Calculated properties

rev-vdW-DF2 run on InSeI [P3m1] (remark: doubtful) finished: mean electron effective mass = 0.38 electron masses
HSE run on TiRh2Al5 [Cm], ε_[001] = +0.8%, uniaxial finished: calculated band gap = 0.00 eV
DFT-LDA run on Mn3Ge [Pm-3m], parallel spin alignment finished: net magnetic moment = 1.22 μB per atom [experimental value: Mn3Ge (D0_22, I4/mmm): saturation moment per atom = 0.23 μB (298 K, composition Mn3.4Ge)]
r2SCAN+rVV10 run on WIn2OF5 [I4mm], external pressure of 12 GPa finished: calculated band gap = 0.00 eV
PBEsol+SOC run on Mn2GeBr6 [P-31c] (remark: doubtful: it includes the strain energy of another functional's geometry) finished: energy relative to the P-31m order with 67% unlike pairs = 0.091 meV/atom
SevenNet-0 (machine-learned potential) run on CeAg3Bi2 [P-3m1] finished: volume = 25.3 Å³ per atom
SevenNet-l3i5+D3(BJ) (machine-learned potential) run on Sc2InGa2N5 [P-1] finished: volume = 11.0 Å³ per atom
r2SCAN+D3(BJ) run on CSe2 [P4_2/mnm] finished: lowest optical phonon at the zone centre (negative if imaginary) = 30.05 cm⁻¹
HSE run on BaAgNaSe2 [Cmme], at the lattice parameters of BaAgCuSe2 finished: mean distance to the nearest neighbour = 2.696 Å, mean distance from the Na site to its 2 nearest neighbours = 2.520 Å
GGA-PBEsol run on Co3Ag2Cu [C2/m] finished: density of states within about 0.2 eV of the Fermi level = 0.850 states/eV per atom, spin polarisation near the Fermi level = -62.32 %, largest spin moment on one atom = 1.662 μB
GGA-PBEsol run on KYbSe2 [P63/mmc] finished: lattice constant a = 4.074 Å, lattice constant c = 15.15 Å, density = 5.643 g/cm³, mean distance to the nearest neighbour = 2.922 Å
HSE run on ordered Pt5Se0.5S3.5 [P1] (remark: doubtful: it includes the strain energy of another functional's geometry) finished: formation energy = -0.44 eV per atom
GGA-PBEsol run on LiAu2Al [Fm-3m] (remark: doubtful) finished: density = 11.73 g/cm³
sX-LDA run on BaSr4SnS6 [C2/m] finished: calculated smallest direct gap = 2.562 eV, median energy of the optical transitions = 5.615 eV
rVV10 run on C10H18 [P2_1/c], external pressure of 1.5 GPa finished: volume = 6.6 Å³ per atom [experimental value: C10H18 (P21/c) at ambient pressure: volume = 8.67 Å³/atom (150 K, diffraction)]
EAM (force field) run on Co4Pt5Ni [P2/m] finished: lowest optical phonon at the zone centre (negative if imaginary) = 47.33 cm⁻¹
r²SCAN run on LaGaTeSe [Pm] finished: mean electron effective mass = 0.48 electron masses
DFT-LDA run on ordered Sc0.75Al0.25N [P2_1/m] (remark: doubtful: it includes the strain energy of another functional's geometry) finished: formation energy = -2.07 eV per atom
evGW0@r2SCAN run on Mg2Zn6SeSTe6 [Cm], at the lattice parameters of Cd2Zn6SeSTe6 finished: calculated smallest direct gap = 2.507 eV
r²SCAN run on Nb11W [Immm], external pressure of 5 GPa finished: lattice constant a = 4.608 Å, lattice constant b = 9.215 Å, lattice constant c = 9.808 Å, density = 9.616 g/cm³, mean distance to the nearest neighbour = 2.800 Å, shortest distance from W to its first shell of neighbours = 2.784 Å
GGA-PBEsol run on CsMgP [P4/nmm] finished: shear modulus (Hill average) = 18.55 GPa, Young's modulus (Hill average) = 43.78 GPa, elastic constant C11 = 66.69 GPa, elastic constant C12 = 8.34 GPa, elastic constant C13 = 13.52 GPa
r²SCAN run on MnGe4S5 [I4], magnetic moments reversed on every other (101) plane finished: largest spin moment on one atom = 4.205 μB
PET-OMat-S (machine-learned potential) run on PtCu [C2], -3.6% biaxial strain parallel to (100) finished: volume = 13.3 Å³ per atom
r²SCAN run on Sn2SiGe2 [R3m], +1.2% biaxial strain in the (0001) plane finished: volume = 27.5 Å³ per atom
AM05 run on ordered In0.5Ga0.5N [P3m1] finished: formation energy = -0.28 eV per atom
PET-MAD-S 1.6 (machine-learned potential) run on RhPtAgAl [F-43m], external pressure of 10 GPa finished: volume = 14.4 Å³ per atom
Stillinger-Weber (force field) run on Cd5Hg3Se6Te2 [R3m], ε_[1-100] = -1.5%, uniaxial finished: volume = 29.1 Å³ per atom
r²SCAN run on Ca2MgHgAs4 [I-4m2] finished: density = 5.528 g/cm³, mean distance to the nearest neighbour = 2.857 Å, lattice constant a = 4.086 Å, lattice constant c = 21.76 Å, mean distance from the Ca site to its 8 nearest neighbours = 3.127 Å
DFT-LDA run on C10H6Cl2N2S2 [P-1], external pressure of 1 GPa finished: calculated band gap = 2.36 eV
mTASK run on Ta3ReS6Se2 [Imm2], -3% biaxial strain in the (010) plane finished: density of states within about 0.4 eV of the Fermi level = 0.301 states/eV per atom
HSE run on Zr4C2SbS [P-6m2] finished: density of states within about 0.2 eV of the Fermi level = 0.306 states/eV per atom
HISS run on C10H10Cl4N2Pt [C2/m] finished: calculated smallest direct gap = 2.588 eV